Simulation summary

| formula | space group | system | observed | method | remark | result |
|---|---|---|---|---|---|---|
| TiCo2Al2 | I4/mmm | Hf substituting for Ti, 1 in 5 | - | rev-vdW-DF2 | - | N(E) within ~0.4 eV of E_F 0.976 states/eV per atom; spin polarization near the Fermi level -31.99 %; M_tot per cell 12.19 μB; highest spin magnetic moment among all atomic sites 1.245 μB |
| AlWO4 | Cmmm | La at the W position, substitution level 1/4 | - | DFT-LDA | doubtful: the average over energy may be far from the value at the Fermi level itself, and can even change the other way | N(E) within ~0.4 eV of E_F 0.124 states/eV per atom |
| B2 ZnSc (110) | - | 7.0 Å thick layer | - | DFT-LDA | - | work function φ 4.12 eV |
| Nb2TaHfC4 (11-20) | R3m | 7.9 Å thick layer | - | PET-MAD-S 1.6 (machine-learned potential) | - | surface formation energy 3.61 J m⁻² |
| Pb3MgS2Se2 (11-20) | R3m | 10.3 Å thick layer | - | PET-MAD-S 1.6 (machine-learned potential) | - | surface formation energy 0.45 J m⁻² |
| Zn3Ti3N | Fd-3m | vanadium at the Ti position, substitution level 1/12 | - | r2SCAN+SOC | - | substitutional energy 0.66 eV |
| B4NP2As | Cm | - | - | PET-MAD-S 1.6 (machine-learned potential) | - | average volume per atom 11.1 Å^3/atom |
| AlPtCa (10-10) | P-62m | 5.9 Å thick layer | - | MS1 | doubtful | N(E) within ~0.2 eV of E_F 0.319 states/eV per atom |
| Rh2ZnIn5 | P42/m | neutral In vacancy (2-fold site), 32-atom cell | - | r2SCAN meta-GGA | - | N(E) within ~0.4 eV of E_F 0.342 states/eV per atom |
| TiMg7H16 | Fm-3m | - | - | mBEEF | doubtful | spin polarization near the Fermi level -45.15 % |
| Ga2Si2O7 | P21/c | Pb substituting for Ga, 1 in 8 | - | DFT (PBEsol) | - | substitutional energy 3.38 eV |
| Sn2Zn2PSb3 | C2 | Ga at the Sn position, substitution level 1/8 | - | HSE06 hybrid DFT | - | substitutional energy 0.06 eV |
| Be2Zn2Te3S | Cm | - | - | PET-OMat-S (machine-learned potential) | - | average volume per atom 23.8 Å^3/atom |
| ordered Ga0.4Al0.6N | C2/m | neutral O in an interstitial position, 40-atom simulation cell, with respect to the elemental phases | - | MACE-MPA-0 (machine-learned potential) | - | E_f 1.78 eV |
| Al2GaIn3N6 | R3 | B at the Ga position, substitution level 1/4 | - | HSE06 hybrid DFT | - | substitutional energy 1.77 eV |
| ScK2CsP2O8 | P-3m1 | - | a = 5.484, c = 7.916 Å (293 K, diffraction) | r2SCAN meta-GGA | - | cell parameter a 5.508 angstrom; lattice constant c 7.860 angstrom |
| NbLaCa2O6 | R3 | Ta at the Nb position, substitution level 1/4 | - | vdW-DF | - | computed largest energy gap near the Fermi level 3.807 eV; computed electronic gap between occupied and empty levels 3.807 eV |
| Pb5Ba3Si4O16 | Pm | - | - | r2SCAN meta-GGA | doubtful | harmonic average of the effective mass of holes over crystal directions 4.029 mₑ |
| Ti3ZnC2 | P63/mmc | - | - | r2SCAN+SOC | - | N(E) within ~0.4 eV of E_F 0.434 states/eV per atom |
| In4ClI3 | Cmmm | Zn substituting for In (next to 1 Cl and 5 I), 1 in 16 | - | HSE06 hybrid DFT | - | M_tot per cell 1 μB; highest spin magnetic moment among all atomic sites 0.415 μB |
| ordered W0.125Mo0.875 | R-3m | Mn at the Mo position (site 1 of 3), substitution level 1/28 | - | r2SCAN meta-GGA | - | N(E) within ~0.4 eV of E_F 0.575 states/eV per atom; spin polarization near the Fermi level 6.65 %; M_tot per cell 3.413 μB; highest spin magnetic moment among all atomic sites 3.500 μB |
| In2AgSc3 (10-10) | P-3m1 | 8.5 Å thick layer | - | r2SCAN meta-GGA | - | mean nearest-neighbour distance 2.916 angstrom; vertical distance between the film's topmost and bottommost nuclei 6.975 angstrom; smallest interatomic separation 2.757 angstrom |
| Mg2SeI2 | - | Te at the Se position in a sheet, substitution level 1/7 | - | r2SCAN+rVV10 | - | E_vac − E_CBM 3.32 eV |
| MoNb11 | Cmmm | - | - | BEEF-vdW | - | N(E) within ~0.4 eV of E_F 1.359 states/eV per atom |
| VTi4ZrN6 | P1 | neutral vanadium-on-Ti antisite (site 2 of 4), 36-atom simulation cell, with respect to the elemental phases | - | SevenNet-l3i5 (machine-learned potential) | - | E_f 1.42 eV |
| Sc7Y3 | - | (100) thin film, thickness ≈ 8 Å, indexed as {110} in the underlying cubic cell, Zr substituted for the outermost Sc | - | HSE06 hybrid DFT | - | work function φ 3.13 eV |
| Ag3Mg (0001) | P6_3/mmc | 7.1 Å thick layer | - | BEEF-vdW | - | N(E) within ~0.2 eV of E_F 0.371 states/eV per atom |
| ordered Mg0.5Cd0.5Te | Pmn2_1 | - | - | HSE06 hybrid DFT | - | computed band-gap energy 2.29 eV |
| Cu2GeTe3 | Cm | C at the Ge position, substitution level 1/5 | - | r2SCAN meta-GGA | - | substitutional energy 3.49 eV |
| wurtzite-stannite CdLi2GeS4 | - | - | - | DFT (PBEsol) | - | ΔH_f -0.88 eV atom⁻¹ |
| GaInLi2Se4 | I-4 | - | - | HLE17 | - | computed largest energy gap near the Fermi level 2.577 eV; computed electronic gap between occupied and empty levels 2.577 eV |
| Au4YLa (110) | P4/mmm | 10.6 Å thick layer | - | r2SCAN meta-GGA | - | surface formation energy 0.79 J m⁻² |